First-principles data

Within MS-PBEl, triclinic Ga2MgO3Se (space group #1) is found to have a volume of 15.8 Å³ per atom.

HfGeO4 (space group Cmmm) (+3% biaxial strain in the (001) plane) was studied in PBEsol, where its volume equals 11.5 Å³ per atom. Experimentally, unstrained HfGeO4 (I41/a) has a volume of 10.34 Å³/atom (diffraction).